DFT results

tetragonal La₄GeSe₃(001) surface (space group #139), top layer La₂GeSe, then La₂Se₂; r2SCAN+rVV10; work function Φ: 2.94 eV
hexagonal Bi₂Nb₃S₆(0001) surface (space group #193), top layer 2 Bi, then 3 S; r2SCAN; work function Φ: 3.07 eV
tetragonal La₃Pt₂Si₂N₃(112) surface (space group #139), top layer Si, then LaN; r2SCAN; work function Φ: 3.05 eV
Ba2SrAs4 (space group Fdd2), (101) surface, ending in As over As and 2 Ba; r2SCAN+rVV10; work function Φ: 3.24 eV
A15 Cr₃Si(110) surface, top layer half a plane of Cr, then Cr and Si; r2SCAN; work function Φ: 4.41 eV [measured: Cr3Si (phase not stated): work function = 3.23 eV (1400 K, thermionic emission)]
full-Heusler Ni₂MnSb(100) surface, top layer 2 Ni, then MnSb; r2SCAN; work function Φ: 4.47 eV
tetragonal MnPd₄(101) surface (space group #87), top layer Mn, then Pd; r2SCAN; work function Φ: 4.14 eV
kagome FeSn(10-11) surface (space group #191), top layer 2 Fe, then Sn; r2SCAN; work function Φ: 3.92 eV [measured: FeSn (hexagonal kagome (alternating Fe3Sn and Sn2 layers), P6/mmm): work function = 4.1 eV (film, (0001) face, secondary electron cut-off photoemission)]
tetragonal YGa₆(001) surface (space group #125), top layer half a plane of Y, then Ga; r2SCAN; work function Φ: 3.31 eV
tetragonal YZnSn₂(001) surface (space group #129), top layer 2 Sn, then Y; r2SCAN; work function Φ: 4.66 eV
Sr2PtGa3 (space group P-6m2), (0001) surface, ending in Sr over PtGa; r2SCAN; work function Φ: 2.74 eV
tetragonal TbFe₂Si₂(001) surface (space group #139), top layer half a plane of Tb, then Si; r2SCAN; work function Φ: 2.48 eV
tetragonal SrFeCoGe₂(101) surface (space group #119), top layer Ge, then Fe; r2SCAN; work function Φ: 4.54 eV
fluorite-type PtIn₂(100) surface, top layer Pt, then 2 In; r2SCAN; work function Φ: 4.60 eV
orthorhombic TiMnSi₂(010) surface (space group #55), top layer 2 Ti, then 2 Si; r2SCAN; work function Φ: 3.56 eV
orthorhombic YNiAl₄(100) surface (space group #63), top layer YNiAl₄, then YNiAl₄; r2SCAN; work function Φ: 4.20 eV
orthorhombic In₃SbTe₂(001) surface (space group #71), top layer Te, then In; r2SCAN+rVV10; work function Φ: 4.50 eV
hexagonal PtPb(10-11) surface (space group #194), top layer Pb, then Pt; r2SCAN; work function Φ: 4.07 eV
Sc5CP2 (space group Pbam), (010) surface, ending in Sc over P; r2SCAN; work function Φ: 3.52 eV
Co₂CrGa Heusler alloy(100) surface, top layer CrGa, then 2 Co; r2SCAN; work function Φ: 3.96 eV
monoclinic Ca₅Zn₄(001) surface (space group #12), top layer half a plane of Ca, then CaZn; r2SCAN; work function Φ: 2.77 eV
Mn4Al11 (space group P-1), (010) surface, ending in Mn over Al; r2SCAN; work function Φ: 4.12 eV
hexagonal Zr₅GaSn₃(0001) surface (space group #193), top layer Zr (out of Zr₂Ga), then Zr₃Sn₃; r2SCAN; work function Φ: 3.33 eV
orthorhombic LaAl(110) surface (space group #63), top layer half a plane of La, then Al; r2SCAN; work function Φ: 2.84 eV
Pt4Zn3Al (space group I4/mmm), (101) surface, ending in half a plane of Zn over Pt, Zn, Pt and Al; r2SCAN; work function Φ: 4.66 eV
α-VIr (space group Cmmm), (100) surface, ending in 2 Ir over V; r2SCAN; work function Φ: 4.75 eV
Pd2MnIn (space group Fm-3m), (110) surface, ending in Pd2MnIn over Pd2MnIn; r2SCAN; work function Φ: 4.43 eV
orthorhombic Ba₂Pt₂Ag(101) surface (space group #71), top layer half a plane of Ag, then Ba; r2SCAN; work function Φ: 2.33 eV
tetragonal SmCu₂Sn₂(001) surface (space group #129), top layer Cu, then 2 Sn; r2SCAN; work function Φ: 4.06 eV
Sr2NiPt3Al4 (space group P-4m2), (100) surface, ending in SrPt2Al2 over SrNiPtAl2; r2SCAN; work function Φ: 3.68 eV
monoclinic SrCeI₄(11-1) surface (space group #15), top layer half a plane of I, then I; r2SCAN; work function Φ: 3.20 eV
Sc5IrIn4 (space group P4/mmm), (001) surface, ending in Sc over Ir; r2SCAN; work function Φ: 3.62 eV